DFT results

phenakite-type BeF4Li2 was studied in PBE, where its formation energy equals -3.12 eV atom⁻¹. In the lab, it shows a formation enthalpy of -544.25 kcal/mol, or -3.3716 eV/atom (298 K).

Within revPBE, YbAgGe (space group P-62m) is found to have an orientation-averaged shear modulus G of 29.1 GPa, an isotropic Young's modulus of 75.3 GPa, an isotropic Poisson's ratio of 0.292, an elastic stiffness constant C11 of 90.5 GPa, an elastic stiffness constant C12 of 37.5 GPa and an elastic stiffness constant C13 of 50.7 GPa. In the lab, YbAgGe (P-62m) shows a C11 of 61.8 GPa (hexagonal, single crystal, 4.2 K, zero field, ultrasonic phase comparison).

szomolnokite (FeSO4·H2O) (space group C2/c, no. 15) was studied in vdW-DF2 (remark: in its own antiferromagnetic order), where its magnetic moment equals 0.00 μB per atom.

Within HSE06+D3, half-Heusler CoSnTi (remark: in its own antiferromagnetic order) is found to have a magnetic moment of 0.00 μB per atom. In the lab, it shows a saturation moment per atom of 0.119 μB (C1_b half-Heusler).

triclinic BaI4O12Pd (space group P1, no. 1) was studied in HSE06+D3, where its calculated band-gap energy equals 3.94 eV. As measured, BaI4O12Pd (P1) has a band gap of 1.97 eV (UV-vis diffuse reflectance).

Within optB88-vdW, NbIr (space group P4/mmm) is found to have a formation energy of -0.56 eV atom⁻¹.

Within PBE+D3, monoclinic Na2O7Ti3 (space group P21/m, no. 11) (remark: the highest polar mode's) is found to have a TO(Γ) frequency of 891 cm^-1.

Within MS2, orthorhombic S3SnZr (space group Pnma, no. 62) is found to have a mean atomic volume of 24.2 Å³/atom. As measured, it has a volume of 23.63 Å³/atom (295 K, diffraction).